## orthorhombic CdZnSSe (Pmm2)
PBE results
calculated minimum vertical band gap: 0.881 eV
measured: Cd0.5Zn0.5S0.5Se0.5 (wurtzite, P63mc): band gap 2.43 eV (film, 300 K, optical transmission)

## simple cubic antimony
RPBE results
mean density of states in a window of roughly ±0.2 eV centred on E_F: 0.503 states/eV per atom
average electron speed at the Fermi level: 15.55 10⁵ m/s

## rhombohedral Pb2HfZrO6 (R3m), -0.5% uniaxial strain along [11-20]
PBE results
remark: doubtful
effective mass of electrons: 0.33 m_0

## tetragonal YSbO4 (I41/amd)
MACE-MPA-0 (machine-learned potential) results
atomic volume: 15.2 A^3/atom

## low clinoenstatite magnesium metasilicate, +1.2% uniaxial strain along [100]
PBEsol results
a: 9.508 angstrom
length of lattice vector b: 8.790 angstrom
c-axis lattice parameter: 5.165 angstrom
mass density: 3.179 g/cm^3
average nearest-neighbor distance ⟨d_NN⟩: 1.701 angstrom
shortest bond length from O to its first coordination sphere: 1.598 angstrom
measured: MgSiO3 (P21/c): a = 9.619, b = 8.832, c = 5.177 Å (on the paper's own axes); unstrained MgSiO3 (clinoenstatite, P21/c): density 3.19 g/cm³

## tetragonal lithium gallate (P4/mmm)
PBE results
formation energy: -1.79 eV/atom

## rutile niobium dioxide (P42/mnm)
PBEsol results
mean density of states in a window of roughly ±0.2 eV centred on E_F: 0.490 states/eV per atom

## monoclinic SiGe5N8 (Pm), +1% biaxial strain in the (001) plane
HSE06@PBE results
calculated minimum vertical band gap: 3.457 eV

## orthorhombic TaNbP2 (Pmm2), +1.6% uniaxial strain along [010]
PBE results
longest Ta bond length in the first coordination shell: 2.553 angstrom
average transverse strain: -0.597 %

## monoclinic Tb2FeAlO6 (P21/c)
PBE+U results
a: 5.290 angstrom
length of lattice vector b: 5.528 angstrom
c-axis lattice parameter: 9.249 angstrom
β (conventional cell): 124.9 °

## orthorhombic MnTiO2Br2 (Pmm2), +2% biaxial strain in the (001) plane
vdW-DF results
net magnetic moment μ: 0.83 μ_B/atom

## trigonal Mg2Cd4S3Se3 (P3m1), at 4 GPa
LDA results
effective mass of electrons: 0.13 m_0

## CoGe2TeO6 (Fm-3m)
PBE results
remark: doubtful
average nearest-neighbor distance ⟨d_NN⟩: 2.130 angstrom

## monoclinic Hf3Ti5N8 (P2/m)
r2SCAN results
a: 5.351 angstrom
length of lattice vector b: 3.088 angstrom
c-axis lattice parameter: 10.16 angstrom
mass density: 8.903 g/cm^3
average nearest-neighbor distance ⟨d_NN⟩: 2.150 angstrom
β (conventional cell): 99.94 °

## tetragonal barium carbide (I4/mmm), on the lattice of SrC2
PBE results
remark: without LO-TO splitting
ω_max(Γ): 1914 cm-1
measured: unstrained BaC2 (I4/mmm): highest zone-centre phonon 1833 cm⁻¹ (Raman)

## tetragonal WRu (P4/mmm)
LDA+SOC results
remark: doubtful: it includes the strain energy of another functional's geometry
ΔE vs. R-3m order: -85.29 meV/atom